DFT results

BeHg3S4 [P-43m]; r2SCAN; B$_{0}$ 67 GPa
Mo$_{4}$WAl [C2/m]; HSE06; volume per atom 15 Å^3/atom
Ba$_{2}$FeCu$_{3}$Ga$_{10}$ [Cm], at 10 GPa; HSE06; average DOS within approximately ±0.4 eV of the Fermi level 0.242 states/eV per atom
Ge$_{2}$TeS$_{3}$ [C2]; WC; m$_{e}$* 0.82 mₑ
TiGaF$_{6}$ [R$\bar{3}$]; SevenNet-0 (machine-learned potential); B$_{0}$ 18 GPa
Ru$_{2}$IrO$_{6}$ [P$\bar{3}$m1], -0.8% biaxial strain in the (0001) plane; HSEsol+SOC; theoretical band gap 0.0 eV
Ba$_{2}$SnSeS$_{6}$ [Pmn2$_{1}$]; LAK; m$_{e}$* 0.36 mₑ
C$_{6}$H$_{8}$Cl$_{2}$N$_{2}$Ni [P2/c], at 1.5 GPa; B3LYP; theoretical band gap 3.7 eV
NiSe$_{2}$ [R$\bar{3}$m]; r²SCAN+D3(BJ); volume per atom 20 Å^3/atom [measured: NiSe2 (Pa-3): volume = 17.67 Å³/atom (diffraction)]
Co$_{2}$Ni$_{2}$GeSi [P4mm]; WC; magnetic moment 0.1 Bohr magnetons per atom
MgZrPd [P$\bar{6}$2m]; optB88-vdW; average DOS within approximately ±0.2 eV of the Fermi level 0.876 states/eV per atom
Mg2AsN3 [Cmc21]; HSE06; longest As–neighbour distance in the first coordination sphere 1.851 angstrom
NiAg$_{5}$In$_{4}$ [C2/m]; r2SCAN; volume per atom 21 Å^3/atom
In3Ga4P3Sb4 [R3m], at 2 GPa; r2SCAN; volume per atom 27 Å^3/atom
C6H6N2O2Te [P-1]; r²SCAN+D3(BJ); formation enthalpy -0.1 eV per atom
Bi$_{2}$O$_{2}$Se [I4/mmm], +1.5% shear strain between [001] and [100]; LAK (remark: doubtful); hole eff. mass (directional harmonic avg.) 0.569 mₑ [measured: unstrained Bi2O2Se (I4/mmm): hole mass = 2.41 m_e (single crystal, longitudinal, ARPES)]